Simulation summary

r2SCAN meta-GGA run on Sc3Zr3CuTe2 (P-62m) finished: volume = 22.0 Å³ per atom
r2SCAN+rVV10 run on C₁₃H₈N₂O₅ (P1̄) finished: volume = 9.8 Å³ per atom
r2SCAN meta-GGA run on Pd5Al2 (Ibam) finished: volume = 14.7 Å³ per atom
r2SCAN meta-GGA run on AgCu2SnSe4 (I-42m) finished: volume = 23.9 Å³ per atom
r2SCAN meta-GGA run on BaCa₅Mg₆ (Cmmm) finished: volume = 33.0 Å³ per atom
r2SCAN meta-GGA run on Ga₂Sn (I4/mmm) finished: volume = 21.2 Å³ per atom
r2SCAN meta-GGA run on Ti2Fe21B6 (Fm-3m) finished: volume = 10.6 Å³ per atom
r2SCAN meta-GGA run on YTh₂B₆C₃ (P6/mmm) finished: volume = 11.9 Å³ per atom
r2SCAN+rVV10 run on NH₄CdPO₄·H₂O (Pnma) finished: volume = 9.0 Å³ per atom
r2SCAN meta-GGA run on TiMn2Ga3 (Cmmm) finished: volume = 14.7 Å³ per atom
r2SCAN meta-GGA run on BaCaPd₂P₂ (P3̄m1) finished: volume = 22.1 Å³ per atom
r2SCAN meta-GGA run on Zr₄CoPt (I422) finished: volume = 19.4 Å³ per atom
r2SCAN meta-GGA run on ScTaC₂ (R3̄m) finished: volume = 11.7 Å³ per atom
r2SCAN meta-GGA run on Y₂Ga₂Sn (Cmmm) finished: volume = 23.2 Å³ per atom
r2SCAN+rVV10 run on C₈H₁₈N₃OP (P1̄) finished: volume = 8.5 Å³ per atom
r2SCAN meta-GGA run on EuPdSbO₆ (P3̄1c) finished: volume = 13.1 Å³ per atom
r2SCAN meta-GGA run on TlAcTeO₆ (P3̄1c) finished: volume = 15.6 Å³ per atom
r2SCAN+rVV10 run on Ba₂CeS₄ (Pbam) finished: volume = 29.6 Å³ per atom
r2SCAN+rVV10 run on C7H5Cl2N3 (P-1) finished: volume = 11.6 Å³ per atom [experiment: volume = 12.05 Å³/atom (100 K, diffraction)]
r2SCAN meta-GGA run on K₂Ag₃F₈ (P4/mmm) finished: volume = 16.0 Å³ per atom
r2SCAN+rVV10 run on In₅SnSb₃Te (P1) finished: volume = 35.1 Å³ per atom
r2SCAN meta-GGA run on SrAg₅Ga₂ (Immm) finished: volume = 20.4 Å³ per atom
r2SCAN+rVV10 run on C₁₃H₁₃N₃O₂ (P2₁) finished: volume = 9.2 Å³ per atom
r2SCAN+rVV10 run on BaAuScTe₃ (C2/m) finished: volume = 30.8 Å³ per atom